Simulation summary

When monoclinic HgZn5STe3Se2 in Pm is calculated with DFT-PBEsol, the volume is 25.4 Å³/atom.

We ran DFT-PBEsol on tetragonal TaRu8 in I4/mmm (-0.5% [001] uniaxial strain) and found that its density of states within about 0.2 eV of the Fermi level is 1.104 states/eV per atom, its energy relative to the unstrained cell is 0.343 meV/atom and its uniaxial stress, positive in tension is -1.589 GPa.

We ran DFT-PBEsol on orthorhombic CaPdGa4 in Cmcm and found that its calculated band gap is 0.00 eV.

We ran DFT-r2SCAN on trigonal MgZn5SeTe5 in P3m1 and found that its lattice constant a is 4.308 Å, its lattice constant c is 21.08 Å, its density is 5.237 g/cm³ and its mean distance to the nearest neighbour is 2.609 Å.

When Y2Mo2O7 pyrochlore (under biaxial strain of +2% in the (001) plane) is calculated with DFT-r2SCAN, the volume is 12.6 Å³/atom. Experimentally, unstrained Y2Mo2O7 (Fd-3m) has a volume of 12.17 Å³/atom (diffraction).

When tetragonal Sc5Sb4Te in I4/m is calculated with AM05, the energy of formation is -1.01 eV/atom.

When orthorhombic V3C in Pnma is calculated with PET-OMAD-S (machine-learned potential) (remark: doubtful: it relaxed to a cell whose proportions differ from the given one's by over 8%), the bulk modulus is 244 GPa.

We ran DFT-r2SCAN on rhombohedral PdCu in R-3m (at 3 GPa) and found that its volume is 13.2 Å³/atom. In the lab, PdCu (Pm-3m) at ambient pressure shows a volume of 13.34 Å³/atom (diffraction).

When rhombohedral Y3AlTe6 in R-3 is calculated with evGW@r2SCAN, the calculated smallest direct gap is 2.168 eV.

We ran TM on tetragonal CdHgSe2 in P4/mmm and found that its density of states within about 0.4 eV of the Fermi level is 0.290 states/eV per atom.

We ran MVS on monoclinic HI3 in P21/m (remark: doubtful) and found that its hole mass (harmonic mean over directions) is 1.317 m_e.

We ran revTPSS on rhombohedral Y2Ru3Cu in R-3m (under biaxial strain of +3.6% in the (0001) plane) and found that its density of states within about 0.2 eV of the Fermi level is 1.183 states/eV per atom.

When monoclinic Cd4HgO5 in C2/m (under biaxial strain of +2.4% in the (001) plane) is calculated with SevenNet-0 (machine-learned potential), the energy relative to the unstrained cell is 6.136 meV/atom and the mean in-plane stress, positive in tension is 2.575 GPa.

When monoclinic SnGa4S7 in Pc (under biaxial strain of +1% in the (001) plane) is calculated with DFT-PBEsol, the hole mass (harmonic mean over directions) is 1.363 m_e, the energy relative to the unstrained cell is 0.975 meV/atom and the mean in-plane stress, positive in tension is 0.769 GPa.

When monoclinic Sn2HfS4Se2 in C2/m is calculated with r2SCAN+D3(BJ), the energy of formation is -0.89 eV/atom.

When BaVO3 in Cmmm is calculated with r2SCAN+rVV10, the energy of formation is -3.02 eV/atom.